Simulation summary

PET-MAD-S 1.6 (machine-learned potential) predicts that In3Ga5C6 in Pm has a ΔHf of 0.67 eV/atom. GW (G₀W₀@r2SCAN) predicts that Sn3Si3N8 in C2 has a calculated direct gap Eg,dir of 3.009 eV. r2SCAN predicts that VO2(R) has a cell volume per atom of 9.7 Å^3/atom. Experimentally, it has a volume of 9.77 Å³/atom (diffraction). EAM (force field) predicts that Ni3Pd in Imm2 (remark: without LO-TO splitting) has an ω_max(Γ) of 290 1/cm. r2SCAN predicts that Sc4RhCo2Ag in R-3m (remark: doubtful: a missing or small moment may come from starting with too little spin, or none) has an electronic density of states near the Fermi level (within about 0.2 eV) of 0.596 states/eV per atom. rVV10 gives C27H22N2O in P-1 a cell parameter a of 7.335 Å, a b of 10.37 Å, a unit-cell parameter c of 12.71 Å, a density of 1.406 g/cc, an average nearest-neighbor distance ⟨dNN⟩ of 1.151 Å and a shortest C–X distance (X in the first shell) of 1.084 Å. Measurements on it find a = 7.498, b = 10.505, c = 12.782 Å (single crystal, 110 K, single-crystal X-ray diffraction, on the paper's own axes). r2SCAN predicts that MgZn2InGaO6 in Pm (+0.5% biaxial strain in the (001) plane) has a cell parameter a of 5.768 Å, a b of 3.323 Å, a unit-cell parameter c of 13.85 Å, a density of 5.499 g/cc, an average nearest-neighbor distance ⟨dNN⟩ of 1.969 Å and a shortest In–X distance (X in the first shell) of 2.003 Å. LDA predicts that Hf4BC3 in Pm-3m has a ΔHf of -0.85 eV/atom.